According to r2SCAN meta-GGA, tetragonal LiIn$_2$AsS$_2$ (I$\bar{4}$m2, #119) has a volume per atom of 25 Å³ per atom.

At the DFT (PBEsol) level, trigonal LaCu$_2$InO$_4$ (P$\bar{3}$m1, #164) shows a volume per atom of 16 Å³ per atom.

According to DFT (PBEsol), As2SSe2 (Immm) has a volume per atom of 21 Å³ per atom.

At the EAM (force field) level, tetragonal Co$_2$Ni$_3$Cu (P4/mmm, #123) shows a volume per atom of 11 Å³ per atom.

At the vdW-DF3-opt2 level, monoclinic BaSrMgP$_2$ (Cm, #8) shows a volume per atom of 28 Å³ per atom.

At the vdW-DF3-opt1 level, hexagonal Xe (xenon) (P6$_3$/mmc, #194) (at 3 GPa) shows a volume per atom of 42 Å³ per atom.

At the DFT-LDA level, monoclinic Hg3AsClI2 (Pm) shows a volume per atom of 30 Å³ per atom.

According to DFT-LDA, GeF4 (I-43m) (at 2 GPa) has a volume per atom of 13 Å³ per atom. In experiments on GeF4 (I-43m) at ambient pressure, the volume is 16.50 Å³/atom (diffraction).

According to r²SCAN+D3(BJ), Ca2MgSnN (P4/mmm) has a volume per atom of 21 Å³ per atom.

According to DFT (PBEsol), orthorhombic Mn$_2$SnSe$_4$ (Cmmm, #65) has a volume per atom of 21 Å³ per atom.

At the SevenNet-0 (machine-learned potential) level, orthorhombic VRh (Cmmm, #65) (+1.5% equibiaxial strain in (100)) shows a volume per atom of 14 Å³ per atom. As measured, unstrained VRh (P4/mmm) has a volume of 13.58 Å³/atom (diffraction).

According to DFT (PBEsol), monoclinic BaTiV$_2$O$_8$ (C2/m, #12) has a volume per atom of 15 Å³ per atom.